At the r²SCAN level, Ba$_{2}$O$_{5}$W [Pnma] (+3% strain along the [001] axis, no transverse cell relaxation) shows a lowest zone-centre optic mode frequency (negative when imaginary) of 41.33 cm⁻¹, a relative permittivity ε$_{r}$ (electronic contribution, averaged over directions) of 4.147 and a zero-frequency electronic refractive index (directional average) of 2.037.

At the optB88-vdW level, Zr2GaC [P63/mmc] shows a ΔH$_{f}$ of -0.85 eV/atom.

According to LDA, C$_{2}$Mo$_{2}$NbTi [Pm] has a calculated band gap of 0.00 eV.

According to PET-OMAD-S (machine-learned potential), As$_{3}$Ga$_{2}$In$_{4}$N$_{3}$ [P3m1] has a Voigt–Reuss–Hill shear modulus of 24.99 GPa, a VRH-averaged elastic modulus E of 67.94 GPa, an elastic constant C$_{11}$ of 109.3 GPa, an elastic constant C$_{12}$ of 67.91 GPa, an elastic constant C$_{13}$ of 52.47 GPa and an elastic constant C$_{33}$ of 164.7 GPa.

According to MACE-MPA-0 (machine-learned potential), CrB4 [Immm] (+0.8% uniaxial strain along [100]) (remark: without LO-TO splitting) has a highest phonon wavenumber at q = 0 (without LO–TO splitting) of 876 cm⁻¹.

At the r²SCAN level, Ca3SeC3 [Cmmm] (remark: without LO-TO splitting) shows a highest phonon wavenumber at q = 0 (without LO–TO splitting) of 1681 cm⁻¹.

According to PET-OMat-S (machine-learned potential), Te [P3$_{1}$21] has an atomic volume of 35.2 Å³ per atom. Measurements on Te (P3121) find a volume of 33.77 Å³/atom (diffraction).

At the r²SCAN level, Al$_{3}$GaSb$_{2}$SnTe [Cm] shows a hole effective mass (harmonic mean over directions) of 0.196 m0, a maximum phonon frequency at Γ (simulation cell) of 333.9 cm⁻¹ and an E$_{mix}$ (ref. Ga$_{4}$SnSb$_{2}$Te and Al$_{4}$SnSb$_{2}$Te, both I$\bar{4}$2m) of 0.691 meV atom⁻¹.

According to r²SCAN, BiCa$_{2}$MgN [P4/mmm] (in the Ca$_{2}$MgNSb lattice) has a mean distance to the closest neighbouring atom of 2.494 Å and a ⟨d⟩ from the Bi site to its 12 NNs of 3.329 Å.

At the PET-OMAD-S (machine-learned potential) level, AlGa$_{2}$N$_{3}$ [Imm2] (remark: without LO-TO splitting) shows a highest phonon wavenumber at q = 0 (without LO–TO splitting) of 689 cm⁻¹.

According to HSE06+D3, Se [Cmcm] (remark: without LO-TO splitting) has a highest phonon wavenumber at q = 0 (without LO–TO splitting) of 408 cm⁻¹. Measurements on Se (trigonal, P3121) find a highest zone-centre phonon of 237 cm⁻¹ (A1 Raman).

At the GGA-PBEsol level, Br$_{6}$RbV [C2/m] shows an atomic volume of 32.3 Å³ per atom.

At the GGA-PBEsol level, As$_{4}$CoRh$_{3}$ [Pm] shows a compression modulus of 180 GPa.

At the r²SCAN level, Ba2SrMgS4 [P2/m] shows a lowest zone-centre optic mode frequency (negative when imaginary) of -46.21 cm⁻¹, a relative permittivity ε$_{r}$ (electronic contribution, averaged over directions) of 4.692 and a zero-frequency electronic refractive index (directional average) of 2.166.

According to GGA-PBEsol, CuGe$_{2}$InO$_{6}$ [R3] has an average DOS within approximately ±0.2 eV of the Fermi level of 0.705 states/eV per atom, a Voigt–Reuss–Hill shear modulus of 86.48 GPa, a VRH-averaged elastic modulus E of 221.7 GPa, an elastic constant C$_{11}$ of 338.8 GPa, an elastic constant C$_{12}$ of 147.1 GPa and an elastic constant C$_{13}$ of 91.16 GPa.

At the SevenNet-l3i5 (machine-learned potential) level, C$_{3}$Y$_{4}$ [I$\bar{4}$3d] (remark: without LO-TO splitting) shows a highest phonon wavenumber at q = 0 (without LO–TO splitting) of 498 cm⁻¹.

According to HSE06, NbPt$_{4}$ [I4/m] has an elastic constant C$_{33}$ of 375.6 GPa, an elastic constant C$_{44}$ of 122.6 GPa, a ν$_{H}$ of 0.345, a speed of sound (longitudinal, polycrystalline) of 4.605 km s⁻¹, a speed of sound (shear waves, polycrystal) of 2.241 km s⁻¹ and a θ$_{D}$ from elastic constants of 300.9 K.

At the PET-MAD-S 1.6 (machine-learned potential) level, VTaRh6 [P4/mmm] shows a lowest zone-centre optic mode frequency (negative when imaginary) of 117.6 cm⁻¹.

At the rSCAN level, AlCu$_{2}$Zn [Fm$\bar{3}$m] (in the Ir$_{2}$ZnAl lattice) shows an average DOS within approximately ±0.2 eV of the Fermi level of 0.174 states/eV per atom and a mean magnitude of the group velocity on the Fermi surface of 14.49 10⁵ m/s.

According to rMS-RPBEl, AuIn$_{2}$SbSn$_{2}$ [R$\bar{3}$m] (remark: doubtful) has an average DOS within approximately ±0.2 eV of the Fermi level of 0.395 states/eV per atom.

At the r²SCAN level, SSeSr$_{5}$Te$_{3}$ [Cm] shows a calculated band gap of 2.15 eV.

According to PET-OMAD-S+D3(BJ) (machine-learned potential), ordered InTe$_{0.5}$Se$_{0.5}$ [P$\bar{6}$m2] has a compression modulus of 31 GPa.

According to r²SCAN, Al$_{5}$Ru [P$\bar{6}$2m] has an average DOS within approximately ±0.2 eV of the Fermi level of 0.398 states/eV per atom, an intraband plasma frequency ω$_{p}$ (isotropic average) of 4.194 eV, a basal-plane Drude plasma energy ħω_p of 4.017 eV, a c-axis Drude plasma frequency of 4.527 eV, an orientationally averaged ρλ figure of merit of 15.51 10⁻¹⁶ Ω m² and a basal-plane ρλ of 17.88 10⁻¹⁶ Ω m².

At the GW (G0W0 from HSE06) level, Hg$_{4}$Pb$_{2}$S$_{3}$Se$_{3}$ [P1] (biaxial ε$_{∥}$ = +1%, (001) plane) shows a calculated band gap of 2.22 eV.

At the HSE06 level, BaOPb$_{2}$Sb$_{2}$Sr [Imm2] shows a calculated band gap of 0.55 eV.

At the HSE06 level, PtPd2In [P4/mmm] shows a lowest zone-centre optic mode frequency (negative when imaginary) of 108.8 cm⁻¹.

According to rMS-RPBEl, NiSiZr [P4/nmm] has an average DOS within approximately ±0.2 eV of the Fermi level of 0.573 states/eV per atom.

At the PET-OMat-S (machine-learned potential) level, ordered In$_{0.2}$Ga$_{0.8}$N [Imm2] shows a θ$_{D}$ from elastic constants of 552.4 K.

According to GGA-PBEsol, MgPb$_{2}$SnTe$_{4}$ [C2/m] has a conduction-band effective mass of 0.19 m0.

At the DD-PBE0 level, Cs2SrGe2Se2S2 [C2/m] (on the lattice of Cs2SrSn2Se2S2) shows a calculated band gap of 1.98 eV.

At the GGA-PBEsol level, Al$_{2}$AsGa$_{2}$Sb$_{3}$ [P3m1] (biaxial ε$_{∥}$ = -2%, (11$\bar{2}$0) plane) (remark: without LO-TO splitting) shows a highest phonon wavenumber at q = 0 (without LO–TO splitting) of 340 cm⁻¹.

At the HSEsol level, Al$_{2}$BGa$_{2}$P$_{5}$ [R3m] (biaxial ε$_{∥}$ = +1.5%, (10$\bar{1}$0) plane) shows a calculated band gap of 1.51 eV.